Simulation summary

Ni$_{2}$AlAsO$_{6}$ (space group Cmcm) was studied in DFT (r2SCAN), where its largest on-site spin moment equals 1.690 Bohr magnetons.
Within DFT (r2SCAN), TiVO$_{4}$ (space group P2$_{1}$/m) ((100) in-plane biaxial strain of -4.5%) is found to have a largest on-site spin moment of 0.990 Bohr magnetons.
Within DFT (PBEsol), a nanosheet of Mn$_{2}$AsPS$_{6}$ (under an in-plane biaxial strain of +1.5%) is found to have a largest on-site spin moment of 1.946 Bohr magnetons.
Within DFT (r2SCAN), CaYMn$_{2}$O$_{6}$ (space group Pmn2$_{1}$) is found to have a largest on-site spin moment of 3.390 Bohr magnetons.
Within hybrid DFT (HSE06), Hf11VO24 (space group Pmm2) is found to have a largest on-site spin moment of 0.786 Bohr magnetons.
Within mBJ, MgNiO2 (space group P3m1) is found to have a largest on-site spin moment of 1.793 Bohr magnetons.
YAgMn$_{3}$O$_{8}$ (space group P3m1) was studied in DFT (r2SCAN), where its largest on-site spin moment equals 2.920 Bohr magnetons.
GeFe$_{4}$O$_{7}$ (space group P3) was studied in DFT (r2SCAN), where its largest on-site spin moment equals 3.970 Bohr magnetons.
Experiment gives unstrained MnTe (NiAs type, P63/mmc) an ordered moment of 5 μB (for Mn). MnTe (manganese monotelluride) (space group P6$_{3}$/mmc) ((0001)-plane biaxial strain: +3.6%, cell clamped out of plane) was studied in DFT (PBEsol), where its largest on-site spin moment equals 4.024 Bohr magnetons and its mean in-plane stress σ$_{∥}$ (positive = tensile) equals 3.631 GPa.
Within PBE+U, Rb$_{4}$Ni$_{3}$ZnF$_{12}$ (space group Im$\bar{3}$m) is found to have a largest on-site spin moment of 1.840 Bohr magnetons.
Experimentally, unstrained FeTaO4 (P42/mnm) has an ordered moment of 2.96 μB (for Fe, 77 K). Within AM05, FeTaO$_{4}$ (iron orthotantalate) (space group P2$_{1}$/c) ([100] axis strained uniaxially by +2.4%) is found to have a largest on-site spin moment of 3.848 Bohr magnetons.
Experimentally, BaMnO3 (P63/mmc) has an ordered moment of 1.31 μB (for Mn, 1.7 K, neutron powder diffraction). BaMnO$_{3}$ (barium manganese trioxide) (space group P6$_{3}$mc) (ferromagnetic (10$\bar{1}$0) planes stacked antiferromagnetically) was studied in DFT (PBEsol), where its largest on-site spin moment equals 2.680 Bohr magnetons and its total energy relative to the ferromagnetically initialized calculation equals -5.14 meV per Mn atom.
CrAlO$_{2}$Cl$_{2}$ (space group Pmm2) ([010] axis strained uniaxially by +3%) was studied in DFT (PBE), where its largest on-site spin moment equals 2.418 Bohr magnetons.
Within PBE+U, Mn$_{4}$Co$_{3}$O$_{8}$ (space group C2/m) is found to have a largest on-site spin moment of 4.570 Bohr magnetons.
Within DFT (PBE), CdMnSeTe (space group P3m1) is found to have a largest on-site spin moment of 4.261 Bohr magnetons.
In experiments on BiFeO3 (R3c), the ordered moment is 3.9 μB (for Fe, give or take 0.2, including the spin that spreads onto neighbouring oxygen, at 5 K, by inelastic neutron scattering, on a single crystal). BiFeO$_{3}$ (bismuth iron oxide) (space group P4mm) was studied in DFT-LDA, where its largest on-site spin moment equals 3.571 Bohr magnetons.
A nanosheet of VS$_{2}$ (vanadium(IV) sulfide) (under an in-plane biaxial strain of +1.2%) was studied in hybrid DFT (HSE06) (remark: doubtful), where its largest on-site spin moment equals 1.226 Bohr magnetons.
Within DFT (PBE), ZnCrF$_{6}$ (space group R$\bar{3}$) (lattice parameters set to ZnPtF$_{6}$ values) is found to have a largest on-site spin moment of 1.978 Bohr magnetons.
Within DFT (PBE), Mg2VAu5B2 (space group P4/mbm) is found to have a largest on-site spin moment of 1.760 Bohr magnetons.
Within hybrid DFT (HSE06), VMoN$_{2}$ (space group P4/mmm) (lattice parameters set to HfMoN$_{2}$ values) (remark: doubtful) is found to have a largest on-site spin moment of 1.797 Bohr magnetons.
Within DFT (PBEsol), MnFeO3 (space group R3c) (at 12 GPa) is found to have a largest on-site spin moment of 2.179 Bohr magnetons.
Bi$_{2}$FeAlO$_{6}$ (space group R3) ([1$\bar{1}$00]–[0001] shear strain: +2.25%) was studied in hybrid DFT (HSE06), where its largest on-site spin moment equals 4.192 Bohr magnetons.
Ba$_{2}$TiVS$_{6}$ (space group P$\bar{3}$m1) ((0001)-plane biaxial strain: +2%, cell clamped out of plane) was studied in DFT (r2SCAN), where its largest on-site spin moment equals 0.575 Bohr magnetons.
Within PBE+U, Li$_{2}$MnNiO$_{4}$ (space group Imma) is found to have a largest on-site spin moment of 3.110 Bohr magnetons.
Within DFT (PBEsol), Cu$_{2}$SnF$_{6}$ (space group P$\bar{3}$1m) is found to have a largest on-site spin moment of 0.000 Bohr magnetons.
Within DFT (PBEsol), TaV$_{3}$O$_{8}$ (space group Cmmm) ((100) in-plane biaxial strain of -1.6%) is found to have a largest on-site spin moment of 1.362 Bohr magnetons, a total energy per atom referenced to zero strain of 10.84 meV per atom and a mean in-plane stress σ$_{∥}$ (positive = tensile) of -10.68 GPa.
Mn$_{3}$ZnCr$_{8}$O$_{16}$ (space group C222) was studied in PBE+U, where its largest on-site spin moment equals 4.570 Bohr magnetons.
A nanosheet of VSeTe (under an in-plane biaxial strain of -0.5%) was studied in DFT (PBE), where its largest on-site spin moment equals 1.052 Bohr magnetons, its total energy per atom referenced to zero strain equals 0.571 meV per atom and its average in-plane stress (tensile positive) equals -0.473 N/m.
Within DFT (PBEsol), α′-NaV$_{2}$O$_{5}$ (starting structure Pmn2_1) is found to have a largest on-site spin moment of 0.534 Bohr magnetons and an E − E(Cmcm) of -31.43 meV per atom.
Within DFT (PBEsol), Cs$_{3}$CoBr$_{5}$ (space group I4/mcm) (ferromagnetic (101) planes stacked antiferromagnetically) is found to have a largest on-site spin moment of 2.407 Bohr magnetons and a ΔE vs. the FM-initialized calculation of -0.66 meV per Co atom.
Within DFT (r2SCAN), Bi$_{2}$V$_{2}$O$_{7}$ (space group Fd$\bar{3}$m) is found to have a largest on-site spin moment of 1.100 Bohr magnetons.
In the lab, CrN (orthorhombic, Pnma) shows an ordered moment of 2.4 μB (for Cr). Within DFT (PBE), CrN (chromium(III) nitride) (space group I4/mmm) is found to have a largest on-site spin moment of 2.092 Bohr magnetons.